DFT results

crystal	space group	system	functional	remark	result	experiment
Ba2CuO2I	P2_1/m, #11	-	r²SCAN+U+rVV10	-	formation energy -2.19 eV atom⁻¹	-
Ag2BiO3 (silver bismuth oxide)	Pnn2, #34	-	AMSET (on r²SCAN's bands)	-	μ_n (photodiode) 3.0 cm²/(V s); hole drift mobility in the photodiode 14.3 cm²/(V s)	-
Mg2ZnAl3	P63/mmc	spin-orbit: if heavy	r²SCAN	-	electrical resistivity due to phonon scattering at room temperature in the direction of highest conductivity (r²SCAN plus any spin-orbit coupling correction) 9.44 uOhm cm; resistivity along the most resistive direction divided by that along the least resistive (r²SCAN, any spin-orbit correction included) 1.60; ρ_ph(77 K) from Ziman's formula (r2SCAN, with any SOC correction) 1.51 uOhm cm; phonon-limited temperature coefficient of resistivity α (300 K) 0.375 % per K; r2SCAN Drude scattering time τ of electrons at room temperature, including any SOC correction 9.9 fs; plasma energy ħω_p calculated with r2SCAN, including any SOC shift 6.78 eV	-
Zn4Te3Se	P-43m	-	r²SCAN+rVV10	-	formation energy -0.59 eV atom⁻¹	-
intermetallic Y2Fe3Al	R-3m, #166	-	r²SCAN, from the optical spectrum	-	ω_p,intra 2.00 eV	-
Cu2CdGeTe4	I-42m, #121	-	HSE	-	calculated band-gap energy 0.68 eV	-
K4Hf5O12 (potassium hafnium oxide)	P-3m1, #164	temperature: 300, mass of: K, mass: 133.0	Boltzmann equation in r²SCAN, with K's mass set to 133	-	share of κ_lat due to interband phonon tunnelling at room temperature (r2SCAN, Boltzmann equation, mass substitution on one element) 15.80 %; Γ_4ph/Γ_total of heat-carrying phonons at room temperature (r2SCAN, BTE, mass of one element changed) 8.7 %; phonon mean free path at 50% cumulative lattice thermal conductivity at room temperature (BTE, r2SCAN, one element's mass changed) 19.2 nm; lattice thermal conductivity along the a axis at room temperature from the Boltzmann transport equation in r2SCAN with the atomic mass of one element changed 3.69 W/m·K; κ_l,b (300 K, BTE, r2SCAN, mass substitution on one element) 3.69 W/m·K; lattice thermal conductivity along the c axis at room temperature (BTE, r2SCAN, one element's mass modified) 2.20 W/m·K	-
intermetallic TaNi4Al3	P4/mmm, #123	-	r²SCAN+rVV10	-	formation energy -0.53 eV atom⁻¹	-
Zr2NbC3 (zirconium niobium carbide)	Pnma, #62	-	phonons alone in r²SCAN, at 300 K	-	r2SCAN electron mean free path at room temperature 5.0 nm	-
alpha′-FeCo	-	-	OFR2	-	crystal density 8.56 g cm⁻³; D(E_F) 0.63 per eV per atom	density = 8.23 g/cm³ (wairauite, calculated from X-ray cell)
La2Pt3P (lanthanum platinum phosphide)	R-3m, #166	-	r²SCAN	-	cell volume per atom 19.4 Å3/atom	-
Fe5Co24	I-43m	-	r²SCAN, quasi-harmonic to first order	-	direction-averaged linear expansion coefficient α_L(300 K) computed with the r2SCAN functional 11.7 10⁻⁶/K; mean linear CTE (300–1000 K, r2SCAN) 12.6 10⁻⁶/K; thermodynamic Gruneisen parameter γ_th at room temperature from the r2SCAN meta-GGA 2.09; r2SCAN thermal pressure coefficient at room temperature 7.35 MPa/K	-
CdSnAs2	P-4m2	-	r²SCAN+rVV10	-	crystal density 5.66 g cm⁻³; cohesive energy 2.89 eV atom⁻¹; D(E_F) 0.013 per eV per atom	CdSnAs2 (chalcopyrite, I-42d): density = 5.716 g/cm³ (298 K, X-ray)
K2W2O7	P21/c	-	r²SCANh	without LO-TO splitting	highest phonon wavenumber at q = 0 (without LO–TO splitting) 937 1/cm	-
NaBeAs (sodium beryllium arsenide)	P6_3/mmc, #194	-	HSE	-	formation energy -0.48 eV atom⁻¹	-
Ba2TaS4 (barium tantalum sulfide)	I4/mmm, #139	-	r²SCAN+rVV10	-	signed spin polarisation of the current (majority +, minority −) 0.00 %; rms Fermi velocity 5.05 10⁵ m/s; ħω_p (minimum over directions) 0.29 eV; resistivity–mean free path product 40.6 10⁻¹⁶ Ω m²; (ρλ)_min (best transport axis) 27.2 10⁻¹⁶ Ω m²; Drude plasma frequency for E ∥ a 3.19 eV	-
monoclinic zinc tungstate	-	-	r²SCAN+rVV10	-	formation energy -2.18 eV atom⁻¹	formation enthalpy = -293 kcal/mol (298 K)
Ho2Mo2C3	C2/m	-	r²SCAN	-	cell volume per atom 14.6 Å3/atom	volume = 14.50 Å³/atom (diffraction)
CaCoC (calcium cobalt carbide)	P4_2/mmc, #131	-	r²SCAN	-	calculated band-gap energy 0.00 eV	-
As2Te2Se	R-3m	temperature: 600, carriers: holes, doping: 19	r²SCAN's bands with HSE06's correction to the gap (with spin-orbit coupling)	-	calculated SOC-corrected band gap 0.65 eV	As2Te2Se (amorphous): optical gap = 0.83 eV (298 K, glass; edge at 15% transmission, 0.178 cm thick (absorption about 8 cm-1), optical transmission)
TaNbO2N2	P21	-	r²SCAN	-	electronic contribution to the dielectric constant from r2SCAN 8.65	-
BeP2	C2/c	-	HSE06 with spin-orbit coupling where it matters, at 300 K	-	hole density-of-states effective mass (HSE06) 0.66 m₀	-
intermetallic BaCuBi	P6_3/mmc, #194	wavelength: 555, thickness: 200	GGA-PBEsol	-	R at 555 nm 44 %; quasi-static Q_LSPR (−ε_1/ε_2) at 555 nm 0.00; CIELAB lightness 72.5; CIE a* 6; b* value 8; CIELAB chroma 10	-
Fe5GaGe2 (iron gallium germanide)	Cmcm, #63	-	r²SCAN	the magnetic order is undecided	net spin moment 0.99 μB/atom	-